| Crystal | Symmetry | System | Functional | Cell volume per atom [Å3/atom] | measured |
|---|---|---|---|---|---|
| cubic NS2 | Im-3 | - | MACE-MPA-0+D3(BJ) (machine-learned potential) | 22.9 | - |
| rhombohedral SrBiSeS | R3m | - | r2SCAN | 28.4 | - |
| tetragonal TaW5Mo4 | P4/mmm | +3% isotropic strain within the (001) plane | r2SCAN | 16.7 | - |
| SC16 GaAs | - | +0.8% isotropic strain within the (001) plane | GAM | 23.6 | unstrained GaAs (F-43m): volume = 22.59 Å³/atom (diffraction) |